DFT results

crystal & symmetry & case & functional & remark & result & experiment \\
\hline
HfPRu & P31m & - & DFT-PBEsol & - & density of states within about 0.4 eV of the Fermi level 0.495 states/eV per atom & - \\
AuNa₂Pb₂Pd & F222 & - & DFT-r2SCAN & - & density of states within about 0.4 eV of the Fermi level 0.311 states/eV per atom; energy of mixing from NaAuPb and NaPdPb in the Fmmm structure -10.03 meV/atom & - \\
MoN & Amm2 & under -3% of biaxial strain in the (10-10) plane & DFT-r2SCAN & - & density of states within about 0.4 eV of the Fermi level 0.516 states/eV per atom & - \\
TaV₂ Laves phase & Fd3̄m & - & DFT-PBEsol & doubtful & density of states within about 0.4 eV of the Fermi level 1.006 states/eV per atom & - \\
Ti3AlN4 & P3m1 & neutral Li interstitial, 32-atom cell & DFT-PBEsol & - & density of states within about 0.4 eV of the Fermi level 0.503 states/eV per atom & - \\
Pd & Fm3̄m & - & DFT (LDA) & doubtful & density of states within about 0.4 eV of the Fermi level 1.591 states/eV per atom & - \\
CNbTa & P3m1 & Cr_Nb center, 1/9 substitution & DFT-r2SCAN & - & density of states within about 0.4 eV of the Fermi level 0.345 states/eV per atom & - \\
C₂SiW & P3m1 & - & DFT-PBEsol & - & density of states within about 0.4 eV of the Fermi level 0.295 states/eV per atom & - \\
B₂LaRu₃ & P6/mmm & Cl_B center, 1/12 substitution & r2SCAN+rVV10 & - & density of states within about 0.4 eV of the Fermi level 0.607 states/eV per atom & - \\
HfCr2 & P63/mmc & neutral Cr vacancy (site 1 of 2), 36-atom cell & DFT-PBEsol & - & density of states within about 0.4 eV of the Fermi level 0.988 states/eV per atom & - \\
HfNbO₄ & P4̄m2 & - & DFT-PBE & doubtful & density of states within about 0.4 eV of the Fermi level 0.522 states/eV per atom & - \\
Ag₃O₄ & P2₁/c & Au_Ag center (site 2 of 2), 16.7% Au substitution & SCAN & - & density of states within about 0.4 eV of the Fermi level 0.388 states/eV per atom & - \\
C₃HfNb₂Ta & R3m & v_Hf[0] center, 28-atom supercell & r2SCAN+SOC & - & density of states within about 0.4 eV of the Fermi level 0.388 states/eV per atom & - \\
fcc Co & - & - & DFT-PBE & - & density of states within about 0.4 eV of the Fermi level 1.115 states/eV per atom; spin polarisation near the Fermi level -70.01 %; largest spin moment on one atom 1.678 μB & Co (cubic close-packed (fcc), nanocrystalline, Fm-3m): ordered moment = 1.8 μB (film, 21.6 nm, for Co, 300 K, SQUID magnetometry) \\
Ag2AuIn & F222 & - & PBE+D3(BJ) & - & density of states within about 0.4 eV of the Fermi level 0.287 states/eV per atom & - \\
C₃GePb₄ & P4̄m2 & v_C[0] center (site 1 of 2), 32-atom supercell & DFT-PBE & - & density of states within about 0.4 eV of the Fermi level 0.231 states/eV per atom & - \\
WMo3N4 & P-6m2 & neutral B interstitial, 32-atom cell & vdW-DF-cx & - & density of states within about 0.4 eV of the Fermi level 0.436 states/eV per atom & - \\
Ag₃Li₃Sn₂ & Pmm2 & with -1% equibiaxial strain parallel to (001) in the ordered crystal's frame & DFT-r2SCAN & - & density of states within about 0.4 eV of the Fermi level 0.266 states/eV per atom & - \\
Mo₃W & P4/mmm & at a (001) biaxial strain of +1.5% & DFT-PBE & - & density of states within about 0.4 eV of the Fermi level 0.592 states/eV per atom & - \\
MoN₂W & P6̄m2 & v_N[0] center (next to 6 Mo), 32-atom supercell & DFT-PBEsol & - & density of states within about 0.4 eV of the Fermi level 0.469 states/eV per atom & - \\
CSi₇ & P4̄3m & - & DFT-PBEsol & - & density of states within about 0.4 eV of the Fermi level 0.100 states/eV per atom & - \\
SnGeSi3 & R3m & - & DFT-PBEsol & doubtful: it relaxed to a cell whose proportions differ from the given one's by over 8% & density of states within about 0.4 eV of the Fermi level 0.070 states/eV per atom & - \\
TaMoSSe3 & P3m1 & P substituting for S, 1 in 4 & DFT (LDA) & - & density of states within about 0.4 eV of the Fermi level 0.372 states/eV per atom & - \\
W5Mo2 & I4/mmm & Nb substituting for Mo, 10% Nb & TPSS & - & density of states within about 0.4 eV of the Fermi level 0.486 states/eV per atom & - \\